A (100)-oriented surface of tetragonal AgF2 (silver difluoride) (space group I4/mcm) (d_slab = 8.3 Å) was studied in r2SCAN, where its electron affinity equals 7.2 eV.

orthorhombic Rb8Na4Bi3As (space group Imm2) was studied in r2SCAN, where its longitudinal speed of sound in a polycrystal equals 2.515 km/s, its transverse speed of sound in a polycrystal equals 1.455 km/s and its elastic Debye temperature equals 138.7 K.

tetragonal RbSrCl2Br (space group P4/mbm) was studied in PBEsol, where its mean electron effective mass equals 0.39 electron masses.

Within vdW-DF2, tetragonal PtS (platinum monosulfide) (space group P42/m) is found to have a theoretical widest gap near the Fermi level of 0.237 eV and a theoretical gap between filled and empty levels of 0.237 eV. Experimentally, PtS (tetragonal, B17, P42/mmc) has an optical gap of 0.8 eV (polycrystal).

A (100)-oriented surface of tetragonal LaOBr (lanthanum oxide bromide) (space group P4/nmm) (d_slab = 12.3 Å) was studied in HSEsol, where its theoretical band gap equals 5.1 eV. When bulk LaOBr (P4/nmm) is measured, the band gap is 5.35 eV (powder, diffuse reflectance).

The Sb(Ge) defect (site 4 of 4) in monoclinic ordered GeS0.25Se0.75 (space group P21) (site fraction 1/16) was studied in HSE06 (remark: doubtful: it includes the strain energy of another functional's geometry), where its substitution energy equals 1.0 eV.

tetragonal AgAlSiTe4 (space group I-4) was studied in r2SCAN, where its elastic constant C33 equals 48.44 GPa, its elastic constant C44 equals 26.05 GPa, its Poisson's ratio (Hill average) equals 0.257, its longitudinal speed of sound in a polycrystal equals 3.306 km/s, its transverse speed of sound in a polycrystal equals 1.890 km/s and its elastic Debye temperature equals 198.8 K.

Within rMS-RPBEl, Lu2Au2In (space group P4/mbm) is found to have a theoretical band gap of 0.0 eV.

The neutral B(i) defect in orthorhombic MnFe5Co6 (space group Immm) (periodic cell with 24 atoms) was studied in r2SCAN-L, where its density of states within about 0.4 eV of the Fermi level equals 0.562 states/eV per atom, its spin polarisation near the Fermi level equals -46.00 %, its net spin moment of the cell equals 53.48 μB and its largest spin moment on one atom equals 3.127 μB.

The Bi(Se) defect in trigonal Zn3S2Se (space group P3m1) (site fraction 1/4) was studied in r2SCAN, where its substitution energy equals 3.2 eV.

Within PBEsol, orthorhombic Sr3Al2SnGe (space group Imm2) is found to have an elastic Debye temperature of 282.5 K.

Within BEEF-vdW, a (101)-cut slab of BaPt4Al4 (film thickness ~8 Å, plane indexed on the ordered lattice, Zn replacing the outermost Al atoms) is found to have a work function of 4.5 eV.

Within PBEsol, orthorhombic Ga5NAs4 (100) (space group Imm2) (d_slab = 5.8 Å) is found to have an ionization potential of 5.1 eV.

The neutral V(Al) defect in rhombohedral YSc2AlN4 (space group R-3m) (periodic cell with 32 atoms) was studied in r2SCAN+rVV10 (remark: doubtful: the moment doesn't fit the electron count, so bands are partly filled on this k-mesh), where its net spin moment of the cell equals 2.656 μB and its largest spin moment on one atom equals 0.353 μB.

Within r2SCAN, hexagonal Hf6AgSb2 (10-10) (space group P-62m) (d_slab = 20.0 Å) is found to have a density of states within about 0.2 eV of the Fermi level of 0.749 states/eV per atom.

orthorhombic Zr2Ru3NiSi2Ge (space group Amm2) was studied in PBEsol+DMFT, where its theoretical band gap equals 0.0 eV.